Calculated properties

We ran PBEsol on PbPd2Sc2 (P4/mbm, no. 127) (remark: without LO-TO splitting) and found that its top optical phonon is 237 cm⁻¹. We ran PBE on SnBaSO6 (F-43m, no. 216) and found that its bulk modulus is 118 GPa. When Al3PAs2 (I-4m2, no. 119) is calculated with SCAN (remark: doubtful), the mean electron mass is 0.32 electron masses. We ran r2SCAN on VTaTi2Si4 (Pmmm, no. 47) (under uniaxial strain of -0.75% in the [010] direction) and found that its lattice constant a is 3.517 Å, its lattice constant b is 4.360 Å, its lattice constant c is 7.468 Å, its density is 6.381 g/cm³, its mean distance to the nearest neighbour is 2.545 Å and its shortest distance from Ta to its first shell of neighbours is 2.608 Å. We ran MACE-MPA-0 (machine-learned potential) on AlInS3 (R32, no. 155) and found that its volume is 20 Å³ per atom. When Ir3Ru4Re (P3m1, no. 156) is calculated with PBEsol, the density of states within about 0.2 eV of the Fermi level is 0.756 states/eV per atom. We ran LDA on hcp Ag (P6_3/mmc, no. 194) (-3% isotropic strain within the (0001) plane) (remark: doubtful) and found that its energy relative to the unstrained cell is 23.82 meV/atom. When TeCrO6 (Pm) is calculated with PBE, the mean electron mass is 0.97 electron masses. When NbLi2AsO6 (R3, no. 146) is calculated with PBE, the shear modulus (Hill average) is 36.75 GPa, the Young's modulus (Hill average) is 96.36 GPa, the elastic constant C11 is 226.6 GPa, the elastic constant C12 is 107.7 GPa and the elastic constant C13 is 17.38 GPa. We ran PBE on PtAl7 (R-3m) and found that its calculated band gap is 0.0 eV. When GaIn2P2As (Imm2, no. 44) is calculated with B3PW91, the calculated smallest direct gap is 1.639 eV. When NaBiS2 (Cmmm) is calculated with PBEsol, the mean electron mass is 0.14 electron masses. We ran HSE06 on CrInBr3 (P2_1/c, no. 14) and found that its calculated band gap is 2.3 eV. We ran LDA (VWN) on WReS2Se2 (P-3m1) and found that its calculated band gap is 0.0 eV. When ZnMnTe2 (R3m, no. 160) is calculated with PBEsol (remark: not the ground state), the volume is 29 Å³ per atom. We ran PBE on alpha-Ga2O3 (R-3c, no. 167) and found that its volume is 10 Å³ per atom. In experiments on Ga2O3 (C2/m), the volume is 10.44 Å³/atom (273 K, diffraction). When GaIn2LuO6 (P-6m2, no. 187) is calculated with PBE, the elastic constant C44 is 61.63 GPa, the Poisson's ratio (Hill average) is 0.341, the longitudinal speed of sound in a polycrystal is 5.534 km/s, the transverse speed of sound in a polycrystal is 2.720 km/s and the elastic Debye temperature is 384.2 K. When MoReO6 (P4/mmm, no. 123) (+2.4% isotropic strain within the (001) plane) is calculated with PBEsol, the strain normal to the (001) plane is -0.371 %. We ran PET-MAD-S 1.6+D3(BJ) (machine-learned potential) on Al2Ga3InP6 (R3, no. 146) and found that its shear modulus (Hill average) is 45.48 GPa, its Young's modulus (Hill average) is 114.7 GPa, its elastic constant C11 is 145.3 GPa, its elastic constant C12 is 53.67 GPa, its elastic constant C13 is 36.63 GPa and its elastic constant C33 is 175.3 GPa. When InAlO3 (R32) is calculated with LDA (remark: doubtful), the hole mass (harmonic mean over directions) is 1.723 m_e. We ran LDA on NiTi3Si4 (Pm, no. 6) and found that its volume is 13 Å³ per atom. When PdFe (P6_3/mmc, no. 194) (under +1.8% shear between [1-100] and [0001]) is calculated with PBEsol, the net moment is 1.6 μB per atom. As measured, unstrained Fe0.5Pd0.5 (alloy, Fm-3m) has a saturation moment per atom of 1.586 μB. When ordered InSe0.5S0.5 (R3m, no. 160) (under +1.12% shear between [1-100] and [0001]) is calculated with PBE+D3(BJ), the lowest optical phonon at the zone centre (negative if imaginary) is 40.87 cm⁻¹. When AgCu2La2 (P4/mbm, no. 127) is calculated with LDA (VWN) (remark: doubtful), the density of states within about 0.2 eV of the Fermi level is 0.697 states/eV per atom. When monoclinic CuF2 (under uniaxial strain of -3% in the [001] direction) is calculated with PBE (remark: not the ground state), the lattice constant a is 3.383 Å, the lattice constant b is 4.678 Å, the lattice constant c is 5.247 Å, the density is 4.668 g/cm³, the mean distance to the nearest neighbour is 1.941 Å and the shortest distance from F to its first shell of neighbours is 1.941 Å. Measurements on CuF2 (P21/c) find a = 3.294, b = 4.568, c = 5.358 Å (4.2 K, neutron powder diffraction, on the paper's own axes). Measurements on unstrained CuF2 (P21/c) find a density of 4.85 g/cm³. We ran r2SCAN+D3(BJ) on antifluorite Sr2Si and found that its Poisson's ratio (Hill average) is 0.244, its longitudinal speed of sound in a polycrystal is 4.388 km/s, its transverse speed of sound in a polycrystal is 2.551 km/s and its elastic Debye temperature is 254.3 K. We ran PET-OMat-S (machine-learned potential) on TiNbAlC (P-3m1) (-4.5% uniaxial strain along [0001]) and found that its energy relative to the unstrained cell is 22.27 meV/atom and its uniaxial stress, positive in tension is -10.69 GPa. When CdMg4S4Te (R3m) (+1% biaxial strain in the (0001) plane) is calculated with PBE, the volume is 26 Å³ per atom. We ran SevenNet-0 (machine-learned potential) on ZnMg2O3 (I4/mmm, no. 139) (-0.8% isotropic strain within the (001) plane) and found that its volume is 10 Å³ per atom. We ran MACE-MPA-0 (machine-learned potential) on NaLiNb2O6 (R3) and found that its energy of formation is -2.6 eV per atom. When Sn3Ge5 (Pm) (at 1 GPa) is calculated with LDA, the density of states within about 0.4 eV of the Fermi level is 0.089 states/eV per atom. When NbFeCaBaO6 (F-43m, no. 216) (with the lattice vectors of SrCaFeNbO6) is calculated with HSE06, the net moment is 0.5 μB per atom.